Calculated properties

Sn2Au (space group Pbca) / DFT (PBE) / cell volume per atom 25.5 Å³ per atom [measured: volume = 23.72 Å³/atom (diffraction)]
Co7Ir (space group P-6m2), +1.5% biaxial strain in the (0001) plane / DFT (PBEsol) / cell volume per atom 11.3 Å³ per atom
Ga4InAsSb4 (space group R3m), +2% biaxial strain in the (0001) plane / DFT (PBEsol) / cell volume per atom 29.4 Å³ per atom
Ga2Pt2Y (space group I4/mmm) / PET-OMAD-S (machine-learned potential) / cell volume per atom 17.6 Å³ per atom
Zn2Cd2S3Se (space group Pm) / Stillinger-Weber (force field) / cell volume per atom 22.9 Å³ per atom
Sn2NiCuAg4 (space group Pm), -3.6% biaxial strain in the (001) plane / DFT (PBE) / cell volume per atom 17.4 Å³ per atom
B1 ZnO, +1% biaxial strain in the (001) plane / DFT-LDA / cell volume per atom 9.4 Å³ per atom [measured: unstrained ZnO (P63mc): volume = 11.90 Å³/atom (293 K, diffraction)]
Fe2SrP2 (space group I4/mmm) / r2SCAN meta-GGA / cell volume per atom 16.3 Å³ per atom
Zr2SeTe3 (space group P3m1) / r2SCAN+rVV10 / cell volume per atom 29.8 Å³ per atom
Sn2GeC (space group P3m1) / PET-OMAD-S (machine-learned potential) / cell volume per atom 21.6 Å³ per atom
VScGe4 (space group F222), -0.5% biaxial strain in the (010) plane / PET-OMat-S (machine-learned potential) / cell volume per atom 16.5 Å³ per atom
SnGe2Si5 (space group P3m1), +0.8% biaxial strain in the (0001) plane / revTPSS / cell volume per atom 22.1 Å³ per atom
SnSiC2 (space group P6_3mc), +1.5% uniaxial strain along [11-20] / SevenNet-l3i5 (machine-learned potential) / cell volume per atom 13.3 Å³ per atom
Zr2PbBaO6 (space group Pmm2), +1.6% uniaxial strain along [001] / MACE-MPA-0 (machine-learned potential) / cell volume per atom 15.5 Å³ per atom
InAl3O6 (space group R3), -1.5% biaxial strain in the (11-20) plane / DFT (PBEsol) / cell volume per atom 9.3 Å³ per atom
MnP-type FeAs (space group Pnma), +0.75% biaxial strain in the (100) plane / DFT (PBEsol) / cell volume per atom 13.0 Å³ per atom [measured: unstrained FeAs (Pnma): volume = 13.82 Å³/atom (diffraction)]